Computed values

With r2SCAN+rVV10, we obtain for Rb6GeCl8 (R-3) a cell volume per atom of 32.0 Å³/atom.
Calculations on Mo3PtB3 (Cmcm) with DFT (r2SCAN) yield a cell volume per atom of 11.2 Å³/atom.
With DFT (r2SCAN), we obtain for Sr3Fe3N5 (P-1) a cell volume per atom of 14.8 Å³/atom.
With DFT (r2SCAN), we obtain for PdGa6Al (C2/m) a cell volume per atom of 17.6 Å³/atom.
In the lab, Hg3Te3SO12 (P-1) shows a volume of 15.48 Å³/atom (291 K, diffraction). Calculations on Hg3Te3SO12 (P-1) with r2SCAN+rVV10 yield a cell volume per atom of 15.5 Å³/atom.
Calculations on Sr3Pd2Ga3 (Cmcm) with DFT (r2SCAN) yield a cell volume per atom of 25.1 Å³/atom.
Calculations on SrMnPuO6 (P-31c) with DFT (r2SCAN) yield a cell volume per atom of 14.3 Å³/atom.
With DFT (r2SCAN), we obtain for ScInWO6 (P-31c) a cell volume per atom of 11.9 Å³/atom.
Calculations on Mg8RhPd2 (C2/m) with DFT (r2SCAN) yield a cell volume per atom of 18.3 Å³/atom.
Calculations on Gd2MgCrO6 (P-1) with r2SCAN+U yield a cell volume per atom of 11.2 Å³/atom.
Calculations on FeCoZn2 (P4mm) with DFT (r2SCAN) yield a cell volume per atom of 12.5 Å³/atom.
Calculations on Yb5Ru2O12 (C2/m) with DFT (r2SCAN) yield a cell volume per atom of 12.6 Å³/atom.
Calculations on Cs2KYAs2 (Ibam) with r2SCAN+rVV10 yield a cell volume per atom of 38.2 Å³/atom.
Calculations on Zr2Rh5Si3 (Cmc2_1) with DFT (r2SCAN) yield a cell volume per atom of 14.9 Å³/atom.
Calculations on Mg3Rh2AuIn3 (P-62m) with DFT (r2SCAN) yield a cell volume per atom of 18.1 Å³/atom.
With r2SCAN+rVV10, we obtain for Cs2US3 (C2/m) a cell volume per atom of 32.5 Å³/atom.
Calculations on BaMg6In6 (Immm) with DFT (r2SCAN) yield a cell volume per atom of 25.1 Å³/atom.
Calculations on CsHg4I (F-43m) with DFT (r2SCAN) yield a cell volume per atom of 36.0 Å³/atom.
Calculations on DyIrIn (P-62m) with DFT (r2SCAN) yield a cell volume per atom of 21.1 Å³/atom.
Calculations on Zr2Cr4Zn3N3 (C2/c) with DFT (r2SCAN) yield a cell volume per atom of 12.6 Å³/atom.
Calculations on Rb2YbMgAs2 (P-4m2) with r2SCAN+rVV10 yield a cell volume per atom of 30.8 Å³/atom.
Calculations on Ni2Al (Pnma) with DFT (r2SCAN) yield a cell volume per atom of 11.2 Å³/atom.
Calculations on Sr2CuRhO5 (Cmc21) with r2SCAN+U yield a cell volume per atom of 12.9 Å³/atom.
Calculations on Y4Sb2PSe (P2/m) with r2SCAN+rVV10 yield a cell volume per atom of 26.2 Å³/atom.
In the lab, Ag2V4O11 (C2/m) shows a volume of 12.13 Å³/atom (diffraction). Calculations on ε-silver vanadium oxide with DFT (r2SCAN) yield a cell volume per atom of 12.0 Å³/atom.
With DFT (r2SCAN), we obtain for Fe3Rh2Pd (P4/mmm) a cell volume per atom of 13.6 Å³/atom.
With r2SCAN+rVV10, we obtain for GdBiTe3 (R3m) a cell volume per atom of 34.9 Å³/atom.
With r2SCAN+rVV10, we obtain for C24H36N2NiO8 (P1) a cell volume per atom of 8.6 Å³/atom.
With DFT (r2SCAN), we obtain for SrRuOsO6 (P312) a cell volume per atom of 13.9 Å³/atom.
With DFT (r2SCAN), we obtain for Co2Ni2Pt (C2/m) a cell volume per atom of 11.7 Å³/atom.
With DFT (r2SCAN), we obtain for TiP4O12 (C2/c) a cell volume per atom of 12.6 Å³/atom.
Calculations on BaAg2Zn (R3m) with DFT (r2SCAN) yield a cell volume per atom of 26.5 Å³/atom.